Calculated properties

[G0W0 from r2SCAN (with r2SCAN's spin-orbit coupling added)] CaBi2Ta2O9 in Cmc21: theoretical min. direct gap (G0W0, incl. SOC) = 4.63 eV, lowest direct bandgap relative to the fundamental bandgap (one-shot GW with spin-orbit interaction) = 0.03 eV
[r²SCAN] RuV20Si4C7 in Cmm2, (221) surface plane: specific surface energy = 2.62 J/m^2
[optB86b-vdW] AlS in P63/mmc: atomic volume = 21.8 Å³ per atom
[HSE06] potassium stannate in Pnma: magnetic moment per atom = 0.00 Bohr magnetons per atom
[RPBE] MgLaGeSi in I4_1/amd, compare: mixture: GGA-RPBE energy gap = 0.00 eV
[HSE06] Gd2S3-type yttrium oxide: theoretical lowest direct bandgap = 4.27 eV [experimental value: Y2O3 (Ia-3): band gap 5.7 eV]
[r²SCAN] Zr4ScN in C2/c: modulus of rigidity = 54 GPa, Young's modulus E = 138 GPa
[r2SCAN+rVV10] Th3P4-type Nd3Se4, (321) surface plane: specific surface energy = 0.82 J/m^2
[r²SCAN] Hf44YB90 in Cmmm: mass density = 11.05 g/cc, E_hull (compound itself excluded from the hull) = 0 meV per atom, crystal binding energy relative to isolated atoms = 7.29 eV/atom, density of states at the Fermi energy = 0.08 per eV per atom
[r2SCAN+rVV10] LaCu3Ge in Cmcm: bulk elastic modulus = 103 GPa
[r2SCAN+rVV10] V4SiSe4S4 in F-43m, without spin polarization: formation energy from the elements = -0.85 eV/atom
[r²SCAN] Ag4CuIr3(SO4)8 in P-1: atomic volume = 12.6 Å³ per atom
[r²SCAN] ordered Ta0.625Nb0.375 in P4/mmm, (103) surface plane: vacuum work function = 4.42 eV
[r2SCAN, for its lowest face] Zr2CBi in P6_3/mmc: surface energy = 1.06 J/m^2, work function Φ = 4.70 eV
[r²SCAN] Pt2LaGe3 in I4/mmm: formation energy from the elements = -0.80 eV/atom
[py-sc-fermi, on r2SCAN's energies with HSE06's band edges] MgCdSeS in P3m1: log₁₀(p/cm⁻³) at 300 K = 15.3
[B3LYP] B3 aluminum phosphide: magnetic moment per atom = 0.00 Bohr magnetons per atom
[r²SCAN] Fe4Zr3Si4 in Immm: formation energy from the elements = -0.62 eV/atom
[r2SCAN+rVV10] Sc2SeS2 in Fddd: mass density = 3.52 g/cc, E_hull (compound itself excluded from the hull) = 1 meV per atom, crystal binding energy relative to isolated atoms = 5.59 eV/atom
[r²SCAN] Sn4Cu9Ba in I4/mcm, (001) surface plane (remark: on (001), C next to Cu, O to Ba, Cu and Sn): r2SCAN CO2* dissociation barrier = 0.87 eV, kinetic barrier to dissociative adsorption of CO2 gas with the r2SCAN meta-GGA = 0.57 eV, final-state energy for CO2 dissociation onto adjacent sites (r2SCAN) = 0.05 eV, CO2 dissociation TS energy (r2SCAN) = 0.57 eV
[r²SCAN] AlB2-type chromium diboride, (11-22) surface plane: vacuum work function = 4.88 eV [experimental value: CrB2 (P6/mmm): work function 3.2 eV (298 K)]
[r2SCANh] Be15HgSe8S8 in Fmm2: magnetic moment per atom = 0.00 Bohr magnetons per atom
[r²SCAN] GaZr2N in P6_3/mmc, isolated P solute atom: N-site substitutional solution enthalpy of P = -1.18 eV, N-site substitutional solution enthalpy of P at solute saturation = 1.36 eV, volume change per P atom substituting for N = 13.9 Å3
[the study of doping limits (r2SCAN+rVV10, against HSE06's band edges)] Al2Zn3Te6 in C2: p-type Fermi-level pinning energy above the valence-band maximum = 0.33 eV, n-type doping limit below the CBM = 0.84 eV
[G0W0 from r2SCAN, before the exciton] spinel zinc indate in Fd-3m: theoretical G₀W₀ quasiparticle gap (excitonic effects neglected) = 3.27 eV
[r²SCAN] Pd2CsF5 in Imma: largest atomic magnetic moment = 1.35 μ_B, magnetization = 0.00 T, E(lowest non-FM order) − E(FM) = -26 meV per magnetic atom
[r²SCAN] Ti3CSe in Cmcm: magnetic moment per atom = 0.00 Bohr magnetons per atom
[r²SCAN] ZrHfO in P3m1: modulus of rigidity = 104 GPa, Young's modulus E = 263 GPa
[r²SCAN] CuPd in I4_1/amd: formation energy from the elements = -0.10 eV/atom [experimental value: CuPd (Pm-3m): formation enthalpy -25.3 kJ/mol]
[r²SCAN] GaMg6Ge2 in Immm: mass density = 3.05 g/cc, E_hull (compound itself excluded from the hull) = 31 meV per atom, crystal binding energy relative to isolated atoms = 2.57 eV/atom, density of states at the Fermi energy = 0.26 per eV per atom
[r²SCAN] AuTlO2 in R-3m (remark: with spin-orbit coupling): E_hull (compound itself excluded from the hull) = 54 meV per atom
[r²SCAN] VSr11Ba24O36 in P1 (remark: the magnetic order is undecided): largest atomic magnetic moment = 1.98 μ_B, magnetization = 0.02 T, E(lowest non-FM order) − E(FM) = -1 meV per magnetic atom